Task: estimate the HSE06@PBE result for trigonal Ga3AlN4 [P3m1, trigonal] ([0001] axis strained uniaxially by +1.6%).
Answer: calculated energy band gap 3.42 eV
In experiments on Ga3AlN4 (alloy, P63mc), the band gap is 3.95 eV (film, 106 nm, 300 K, spectroscopic ellipsometry).

Q: What does BEEF-vdW give for monoclinic BaV3O8 [C2/m, monoclinic] (+1% (001) biaxial strain)?
A: The magnetization M is 0.08 Bohr magnetons per atom.

Q: What does MACE-MPA-0 (machine-learned potential) give for monoclinic La2ZnPtO6 [C2/m, monoclinic]?
A: The bulk modulus B_0 is 139 GPa.

Task: estimate the BEEF-vdW result for monoclinic FeOI [P2/c, monoclinic].
Answer: volume 22.3 Å³/atom

Task: estimate the r2SCAN+D3(BJ) result for orthorhombic C2N2Se [Cmce, orthorhombic] (at 4 gigapascals) (remark: without LO-TO splitting).
Answer: top zone-centre optical mode 2284 1/cm

Task: estimate the DFT-r2SCAN result for alpha-ThSi2-type lanthanum disilicide.
Answer: volume 21.8 Å³/atom

Task: estimate the GAM result for orthorhombic Ca10SeSTe8 [C222, orthorhombic] (remark: doubtful: it includes the strain energy of another functional's geometry).
Answer: ΔH_f -1.12 eV/atom

Q: What does HLE17 give for CdZrN2 [I41/amd]?
A: The calculated direct band gap is 1.885 eV.